First-principles data

| formula | space group | case | experiment | theory | remark | result |
|---|---|---|---|---|---|---|
| SrPdZn2In | Imm2 | - | - | r2SCAN+SOC | - | density of states within about 0.2 eV of the Fermi level 0.508 states/eV per atom |
| Pb3Ge5 | R3m | - | - | DFT-r2SCAN | - | density of states within about 0.2 eV of the Fermi level 0.331 states/eV per atom |
| PtNiCoAl3 | P4mm | - | - | MACE-MPA-0 (machine-learned potential) | - | volume 13 Å³/atom |
| Zn5NiO6 | C2/m | applied [100]–[010] shear of +4.5% | - | PBEsol+SOC | - | calculated band gap 0.3 eV |
| cyclohexaselenium (Se) | - | - | Se (trigonal, P3121): highest zone-centre phonon = 237 cm⁻¹ (A1 mode, Raman scattering) | HSE06+D3 | without LO-TO splitting | highest zone-center phonon 266 cm-1 |
| SrCaO4 | C2 | - | - | MACE-MPA-0 (machine-learned potential) | - | volume 14 Å³/atom |
| CoAs2O6 | P-31m | - | ordered moment = 2.66 μB (for Co, low-temperature neutron powder diffraction) | DFT (LDA) | not the ground state | largest spin moment on one atom 2.547 μB |
| InGaTe | P3m1 | -1% [0001] uniaxial strain | - | r2SCAN+SOC | - | volume 27 Å³/atom |
| Cu3AsS4 | P-43m | -2% [110] uniaxial strain | unstrained Cu3AsS4 (enargite, Pmn21): band gap = 1.3 eV | DFT-HSE06 | doubtful | calculated band gap 0.4 eV |
| Fr4AgAu3S4 | C2/m | - | - | DFT-HSE06 | - | calculated band gap 2.6 eV |
| wurtzite InAs | - | - | InAs (wurtzite, P63mc): band gap = 0.48 eV (nanostructure, 10 K, polarized photocurrent spectroscopy) | DFT-HSE06 | - | calculated smallest direct gap 0.419 eV |
| MgSn | Pm-3m | keeping the InSn lattice | - | DFT-PBEsol | doubtful | mean Fermi velocity 12.14 10⁵ m/s |
| Cu2TiCl6 | R3 | - | - | rVV10 | - | elastic constant C33 34.43 GPa; elastic constant C44 5.05 GPa; Poisson's ratio (Hill average) 0.329 |
| epsilon1-Cu3Ge | - | -1.5% (001) biaxial strain | - | PET-OMat-S (machine-learned potential) | without LO-TO splitting | highest zone-center phonon 250 cm-1 |
| Al4GeO8 | C2/m | +1% [100] uniaxial strain | - | DFT-HSE06 | - | calculated smallest direct gap 5.997 eV |
| LaIr2B2N | I4/mmm | +1.6% uniaxial strain along [001], other dimensions held | - | DFT (LDA) | - | calculated band gap 0.0 eV |
| LaInSe2 | R-3m | - | - | DFT-PBEsol | - | volume 30 Å³/atom |
| SrAl2TiO6 | R-3 | - | - | DFT-PBEsol | doubtful | hole mass (harmonic mean over directions) 1.003 m_e |
| orthorhombic BaSi2 | Pnma | +1.6% biaxial strain in the (010) plane | BaSi2 (Pnma): a = 8.92, b = 6.75, c = 11.57 Å (diffraction, on the paper's own axes); unstrained BaSi2 (orthorhombic BaSi2 type, Pnma): density = 3.68 g/cm³ | DFT-r2SCAN | - | lattice constant a 9.193 Å; lattice constant b 6.679 Å; lattice constant c 11.79 Å; density 3.552 g/cm³; mean distance to the nearest neighbour 2.741 Å; shortest distance from Si to its first shell of neighbours 2.391 Å |
| KBaRu2O6 | Pmmm | keeping the KBaTi2O6 lattice | - | DFT-PBEsol | - | mean distance from the Ru site to its 6 nearest neighbours 1.978 Å |
| orthorhombic FeS2 | - | at 4 GPa | - | DFT-HSE06 | - | calculated band gap 2.2 eV |
| Al5P4Sb | Imm2 | - | - | DFT-PBEsol | - | bulk modulus 78 GPa |
| Nb4V2Mo3 | P-3m1 | - | - | DFT-PBEsol | - | elastic constant C33 298.2 GPa; elastic constant C44 74.88 GPa; Poisson's ratio (Hill average) 0.389; longitudinal speed of sound in a polycrystal 5.649 km/s; transverse speed of sound in a polycrystal 2.412 km/s; elastic Debye temperature 324.0 K |
| CrRh2Sn | I4/mmm | -1% [110] uniaxial strain | unstrained CrRh2Sn (I4/mmm): a = 4.09, c = 7.16 Å | DFT-r2SCAN | - | lattice constant a 4.085 Å; lattice constant c 7.223 Å; density 10.38 g/cm³; mean distance to the nearest neighbour 2.726 Å; shortest distance from Rh to its first shell of neighbours 2.726 Å; longest distance from Rh to its first shell of neighbours 2.902 Å |